Calculated properties

Measurements on unstrained TaS2 (Fmm2) find a volume of 35.06 Å³/atom (diffraction).
Task: estimate the r2SCAN+D3(BJ) result for TaS₂ (tantalum disulfide) (R3̄m) (-1.6% equibiaxial strain in (0001)).
Answer: V/N 19.2 Å³ per atom

Task: estimate the r2SCAN+D3(BJ)-ATM result for Ag1 Ca1 Se4 Sr1 Y1 (P2/m).
Answer: V/N 25.9 Å³ per atom